Calculated properties

At the r2SCAN level, Al_Si (next to 3 Ge, 3 Mo, 2 Si and 2 Ta) in TaMo₃Ge₄Si₄ (Pm) (1 in 8) shows a lattice parameter a of 6.273 Å, a b-axis length of 3.387 Å, a unit cell dimension c of 8.628 Å, an average bond length at the dopant site (10 nearest neighbors) of 2.749 Å and a change in average atomic volume of 0.771 %.
At the HSE06 level, MgIn₂Po₄ (I4̄2m) shows a lattice parameter a of 6.448 Å, a unit cell dimension c of 12.95 Å, a density of 6.723 g/cm³, a mean nearest-neighbor separation of 2.906 Å and a smallest interatomic separation of 2.904 Å.
At the r2SCAN level, Ni_Al (11-fold site) in ZrPdAl₅ (P4/mmm) (1 in 20) shows a lattice parameter a of 4.198 Å, a unit cell dimension c of 6.724 Å, an average bond length at the dopant site (11 nearest neighbors) of 2.758 Å and a change in average atomic volume of -1.143 %.
At the r2SCAN level, Ruddlesden–Popper Sr₄Cr₃O₁₀ (remark: not the ground state) shows a lattice parameter a of 3.788 Å and a unit cell dimension c of 28.07 Å.
According to r2SCAN, Nb_Ta in TaWCo₉Cu (R3m) (1 in 4) has a lattice parameter a of 5.073 Å, a unit cell dimension c of 18.59 Å, an average bond length at the dopant site (12 nearest neighbors) of 2.559 Å and a change in average atomic volume of 0.024 %.
At the PBEsol level, Ga_Si (next to 3 Si and 6 Y) in Y₃Si₄ (Cmcm) (12.5% Ga) shows a lattice parameter a of 3.952 Å, a b-axis length of 10.46 Å, a unit cell dimension c of 13.52 Å, an average bond length at the dopant site (9 nearest neighbors) of 2.840 Å and a change in average atomic volume of 0.742 %.
According to r2SCAN, Ge substituting for Al (site 2 of 3) in ScGa3Al3N7 (Cm) (1 in 9) has a lattice parameter a of 10.55 Å, a b-axis length of 3.180 Å, a unit cell dimension c of 9.563 Å, an average bond length at the dopant site (4 nearest neighbors) of 1.893 Å and a change in average atomic volume of 0.429 %.
At the r2SCAN level, Ga_Sn in Ca₃Au₄Sn (R3̄m) (1 in 4) shows a lattice parameter a of 5.023 Å, a unit cell dimension c of 24.61 Å, an average bond length at the dopant site (14 nearest neighbors) of 3.202 Å and a change in average atomic volume of -0.775 %.
According to HSE06, Sr_Pb in Rb₂ThPbS₄ (P2/m) (1 in 4) has a lattice parameter a of 7.440 Å, a b-axis length of 4.271 Å, a unit cell dimension c of 8.018 Å, an average bond length at the dopant site (6 nearest neighbors) of 2.992 Å and a change in average atomic volume of 0.237 %.
According to HSE06, As_Se in Cs₂Li₂ZrSe₄ (C222) (1 in 16) has a lattice parameter a of 6.400 Å, a b-axis length of 14.43 Å, a unit cell dimension c of 6.381 Å, an average bond length at the dopant site (3 nearest neighbors) of 2.696 Å and a change in average atomic volume of 0.229 %.
At the r2SCAN+D3(BJ) level, Se_S in HfSnS₂Te₂ (P3̄m1) (1 in 8) shows a lattice parameter a of 3.808 Å, a unit cell dimension c of 12.71 Å, an average bond length at the dopant site (3 nearest neighbors) of 2.715 Å and a change in average atomic volume of 1.006 %.
At the r2SCAN level, Au₄AgCu₂Sn₅ (P3m1) shows a lattice parameter a of 4.245 Å and a unit cell dimension c of 16.17 Å.
According to r2SCAN+rVV10, Ta₈GeS₁₅ (R3m) has a lattice parameter a of 6.625 Å and a unit cell dimension c of 36.23 Å.
According to r2SCAN, BaPt₂Cd₄ (P4₂/mnm) has a lattice parameter a of 8.451 Å and a unit cell dimension c of 4.451 Å. Experiment gives it a = 8.372, c = 4.462 Å (293 K, diffraction).
According to r2SCAN, O_N in AcZn₂PN₄ (I4̄2m) (1 in 16) has a lattice parameter a of 5.340 Å, a unit cell dimension c of 7.088 Å, an average distance from the dopant atom to the nearest neighboring atom of 1.628 Å and a change in average atomic volume of 1.231 %.
According to r2SCAN, CuGaSiSe4 (I-4) has a lattice parameter a of 5.628 Å and a unit cell dimension c of 10.28 Å.
At the PBEsol level, vanadium aluminium carbide MAX phase (P6₃/mmc) shows a lattice parameter a of 2.879 Å and a unit cell dimension c of 13.03 Å. When it is measured, a = 2.914, c = 13.141 Å (polycrystal, powder X-ray diffraction).
According to r2SCAN, Sc substituting for Ti (site 2 of 2) in Ti2WMoC3 (P1) (1 in 8) has a lattice parameter a of 3.063 Å, a b-axis length of 5.298 Å, a unit cell dimension c of 5.275 Å, an average bond length at the dopant site (5 nearest neighbors) of 2.224 Å and a change in average atomic volume of 1.571 %.
At the r2SCAN level, P_N in Ti₄SnSiN₂ (P6̄m2) (1 in 8) shows a lattice parameter a of 3.114 Å, a unit cell dimension c of 13.13 Å, an average bond length at the dopant site (6 nearest neighbors) of 2.293 Å and a change in average atomic volume of 3.802 %.
At the r2SCAN level, Pd substituting for Cu (13-fold site) in Ni2Cu7 (P-62m) (14.3% Pd) shows a lattice parameter a of 6.951 Å, a unit cell dimension c of 2.520 Å, an average bond length at the dopant site (13 nearest neighbors) of 2.613 Å and a change in average atomic volume of 3.905 %.
According to HSE06, Sb_Se (next to 1 Cu and 1 Nb) in KCu₂NbSe₄ (Pm) (1 in 16) has a lattice parameter a of 5.742 Å, a b-axis length of 7.882 Å, a unit cell dimension c of 10.12 Å, an average bond length at the dopant site (2 nearest neighbors) of 2.623 Å and a change in average atomic volume of 1.413 %.
At the HSE06 level, calcium difluoride (Pnma) shows a lattice parameter a of 5.961 Å, a b-axis length of 3.608 Å and a unit cell dimension c of 7.015 Å. As measured, it has a = 6.018, b = 3.614, c = 7.023 Å (single crystal, single-crystal X-ray diffraction, on the paper's own axes).
According to PBEsol, N_O in U₄Te₃O₄ (I4/mmm) (25% N) has a lattice parameter a of 3.902 Å, a unit cell dimension c of 27.13 Å, an average bond length at the dopant site (4 nearest neighbors) of 2.272 Å and a change in average atomic volume of -0.575 %.
At the r2SCAN level, In₅Se₈ (I4̄m2) shows a lattice parameter a of 7.735 Å and a unit cell dimension c of 11.95 Å.